Computed values

Q: What does DFT-PBE give for SrInBi in P63/mmc?
A: The calculated E_gap is 0.00 eV.

Q: What does DFT (LDA) give for Mn2GaAl in Pmmm (ferromagnetic (001) planes stacked antiferromagnetically)?
A: The calculated E_gap is 0.00 eV.

In the lab, GaN (F-43m) shows a band gap of 3.24 eV (zincblende, 300 K, direct).
Q: What does PBE0@PBE give for β-GaN?
A: The calculated E_gap is 3.68 eV.

Q: What does HSE06@PBE give for Sr2BiNbO6 in Pmm2 (on the lattice of Ba2BiNbO6)?
A: The calculated E_gap is 2.78 eV.

Q: What does DFT-HSE06 give for SnGe2N4 in R3m?
A: The calculated E_gap is 1.93 eV.

Task: estimate the GW (G0W0 from PBE) result for HfZrTiSiO8 in I-4m2.
Answer: calculated E_gap 5.85 eV

Task: estimate the PBE0@PBE result for ZrPtS4 in P2/m.
Answer: calculated E_gap 1.83 eV

When YTaO4 (phase not stated) at ambient pressure is measured, the optical gap is 5.0 eV (luminescence excitation spectrum).
Q: What does DFT-PBE give for YTaO4 in P-4m2 (4 GPa)?
A: The calculated E_gap is 2.45 eV.

Q: What does DFT-PBEsol give for La2FeAlO6 in Fm-3m (at 7.5 GPa)?
A: The calculated E_gap is 0.00 eV.

Task: estimate the DFT-PBE result for Hf3Ti5N8 in Pmmm (uniaxially strained by +1.6% along [100]).
Answer: calculated E_gap 0.00 eV

Task: estimate the DFT-HSE06 result for Al3PAs2 in Cmc21.
Answer: calculated E_gap 2.50 eV

Task: estimate the DFT (LDA) result for RbO4Cl in F-43m.
Answer: calculated E_gap 5.40 eV

As measured, unstrained SnO2 (rutile, P42/mnm) has a band gap of 3.8 eV (powder, UV-vis-NIR diffuse reflectance).
Q: What does mBJ give for SnO2 in I4/m (uniaxially strained by +1.6% along [001])?
A: The calculated E_gap is 3.12 eV.

Measurements on SiC (P63mc) find a band gap of 3.26 eV (4H, below 5 K).
Q: What does HSE06@PBE give for 4H-SiC?
A: The calculated E_gap is 3.19 eV.

Task: estimate the HSE06@PBE result for Li4SrSe2I2 in P4/mmm.
Answer: calculated E_gap 3.09 eV

Q: What does AM05 give for a nanosheet of PbO (biaxial strain ε∥ = -0.5%)?
A: The calculated E_gap is 2.60 eV.

When NiO (NaCl type, Fm-3m) is measured, the band gap is 4.0 eV.
Task: estimate the DFT (LDA) result for NiO in P4_2/mmc.
Answer: calculated E_gap 0.00 eV

In experiments on unstrained Ni3Sn4 (C2/m), the band gap is 0 eV (metallic, no gap).
Q: What does DFT (LDA) give for Ni3Sn4 in C2/m (uniaxially strained by +0.5% along [010])?
A: The calculated E_gap is 0.00 eV.

Q: What does DFT-PBE give for LiNbO2 in P-6m2?
A: The calculated E_gap is 0.00 eV.

Task: estimate the DFT (LDA) result for InGaSe2 in P-3m1.
Answer: calculated E_gap 0.19 eV

Task: estimate the HSE06@PBE result for GaAlNP in Pmc2_1 ((001)-plane biaxial strain: +0.75%).
Answer: calculated E_gap 0.96 eV

Task: estimate the r²SCAN+rVV10 result for Ta3Ru2Rh2Co5 in Pmm2 ((001)-plane biaxial strain: -3%).
Answer: calculated E_gap 0.00 eV

Task: estimate the HSEsol+SOC result for GaAlBi2 in P-4m2.
Answer: calculated E_gap 0.00 eV

Task: estimate the LDA (VWN) result for a nanosheet of ZrMoTe4.
Answer: calculated E_gap 0.00 eV

As measured, BaTiO3 (Pm-3m) has a band gap of 3.41 eV (thermal gap from high-temperature equilibrium conductivity (above 600 C), conductivity minimum vs PO2).
Q: What does PW91 give for cubic perovskite BaTiO3?
A: The calculated E_gap is 1.84 eV.

Q: What does DFT-PBEsol give for MgCd2Te3 in P63mc?
A: The calculated E_gap is 1.06 eV.

Q: What does DFT-r2SCAN give for ZrTa2W2C5 in Imm2?
A: The calculated E_gap is 0.00 eV.

Task: estimate the DFT-r2SCAN result for K3SbBi2O9 in P4/mmm.
Answer: calculated E_gap 0.00 eV

Q: What does HSE06@PBE give for Li2ZrN2 in P-3m1 (uniaxially strained by +1.5% along [11-20])?
A: The calculated E_gap is 2.93 eV.

Q: What does SCAN give for ScInN2 in R-3m?
A: The calculated E_gap is 2.35 eV.

Task: estimate the GW (G0W0 from PBE) result for CsSnClI2 in Pmmm (-1.5% [010] uniaxial strain, lateral dimensions fixed).
Answer: calculated E_gap 2.56 eV

Q: What does DFT-PBE give for Ge2BiAsTe5 in P3m1 (P3m1 configuration, 10% heteroatomic pairs)?
A: The calculated E_gap is 0.00 eV.